Calculated properties

Formula, Symmetry, observed, Method, Remark, Volume [Å³/atom]
B2 RuTi, -, volume = 14.47 Å³/atom (diffraction), SevenNet-0 (machine-learned potential), -, 14.7
Sn₂GeSeTe₂, No. 156, -, DFT (PBE), -, 29.7
Ti, No. 191, Ti (P63/mmc): volume = 17.64 Å³/atom (diffraction), DFT (PBEsol), -, 16.5
GaPO₄, No. 82, "GaPO4 (P3121): volume = 12.74 Å³/atom (293 K, diffraction)", MACE-MPA-0 (machine-learned potential), -, 16.0
Hf₃TiSSe₇, No. 8, -, PBE+D3(BJ), -, 23.0
NaH, No. 225, volume = 14.53 Å³/atom (diffraction), revPBE, -, 15.1
MgCdO2, P3m1, -, AM05, -, 14.4
MgPbSSe, No. 160, -, DFT (PBE), -, 23.8
Hf₃Sb₂S₃, No. 189, -, DFT (PBEsol), -, 22.2
Y₄P₂S₃, No. 215, -, DFT (PBE), -, 29.5
2H-BaMnO₃, No. 194, volume = 13.54 Å³/atom (diffraction), DFT (PBEsol), not the ground state, 13.5
TiW₂ReS₈, No. 25, -, r2SCAN+D3(BJ), -, 17.9
InGa₂Al₂As₄P, No. 8, -, MACE-MPA-0 (machine-learned potential), -, 24.0
Cs₂PbSnI₆, No. 26, -, DFT (PBE), -, 48.6
YScCu₂, No. 123, -, PET-MAD-S 1.6 (machine-learned potential), -, 18.9
PtCuO2, Pmna, -, MACE-MPA-0 (machine-learned potential), -, 12.0
ilmenite-type LiTaO₃, No. 148, LiTaO3 (R3c): volume = 10.56 Å³/atom (diffraction), DFT (PBE), -, 11.5
BGaAlP3, Imm2, -, SevenNet-l3i5+D3(BJ) (machine-learned potential), -, 16.1
Se, No. 5, "Se (P21/c): volume = 29.25 Å³/atom (150 K, diffraction)", DFT-LDA, -, 23.0
CdSnMoO₆, No. 149, -, PET-OMat-S (machine-learned potential), -, 13.3
CdSnTe₃, No. 160, -, DFT (PBE), -, 30.9
SnSiO₄, No. 82, -, DFT (PBEsol), -, 17.9
IrNi₂Cu₂Al₅, No. 8, -, DFT (PBE), -, 14.1
WMo₂AlN₄, No. 8, -, PET-OMAD-S (machine-learned potential), doubtful: it relaxed to a cell whose proportions differ from the given one's by over 8%, 11.7